DFT (PBE) predicts that Gd2S3-type Sc2O3 (Pnma) has an average volume per atom of 10.6 Å³/atom. In experiments on Sc2O3 (Ia-3), the volume is 11.96 Å³/atom (diffraction). MACE-MPA-0 (machine-learned potential) gives Ru3PtNi3Ge4 (P3m1) (-1.5% biaxial strain in the (0001) plane) an average volume per atom of 14.1 Å³/atom. DFT (PBEsol) predicts that C1 Hf2 N1 (R3̄m, rhombohedral) has an average volume per atom of 11.8 Å³/atom. DFT (PBEsol) predicts that C1 N1 Ru1 Ta1 (P6̄, hexagonal) has an average volume per atom of 11.0 Å³/atom. DFT (PBE) predicts that B2 Mg3 S6 (Pnnm, orthorhombic) has an average volume per atom of 18.6 Å³/atom. MACE-MPA-0 (machine-learned potential) gives V6PtPd (Pm-3) (+1.5% biaxial strain in the (001) plane) an average volume per atom of 14.1 Å³/atom. PBE+U gives B2 Eu2 Gd1 Ni7 (P6₃/mmc, hexagonal) an average volume per atom of 14.0 Å³/atom. GFN1-xTB (tight binding) predicts that zinc-blende AlAs (F-43m) (+1.6% biaxial strain in the (110) plane) has an average volume per atom of 22.1 Å³/atom. As measured, unstrained AlAs (F-43m) has a volume of 22.67 Å³/atom (diffraction). DFT (PBEsol) gives CoAg (P3m1) an average volume per atom of 13.7 Å³/atom. DFT (PBE) predicts that CuMnO2 (P-1) (+3% uniaxial strain along [001]) has an average volume per atom of 11.9 Å³/atom. Experiment gives unstrained CuMnO2 (C2/m) a volume of 11.38 Å³/atom (diffraction). DFT (r2SCAN) predicts that Ca1 La1 Ni2 S6 (Fm3̄m, cubic) has an average volume per atom of 18.6 Å³/atom. PET-OMAD-S (machine-learned potential) predicts that Pd5IrGeSi2 (Amm2) (-1.5% biaxial strain in the (010) plane) has an average volume per atom of 14.1 Å³/atom. PET-MAD-S 1.6+D3(BJ) (machine-learned potential) gives In2 O3 (C2/m, monoclinic) (+1% uniaxial strain along [001]) an average volume per atom of 13.1 Å³/atom. Measurements on unstrained In2 O3 (R-3c) find a volume of 12.61 Å³/atom (diffraction). rSCAN gives RuNiGe2 (P21/m) an average volume per atom of 14.1 Å³/atom. MACE-MPA-0+D3(BJ) (machine-learned potential) predicts that Zn4GeSiO8 (I-4) (+4.5% uniaxial strain along [100]) has an average volume per atom of 12.1 Å³/atom. DFT (LDA) gives ordered In₀.₂₅Ga₀.₇₅N (Pm, monoclinic) an average volume per atom of 12.2 Å³/atom.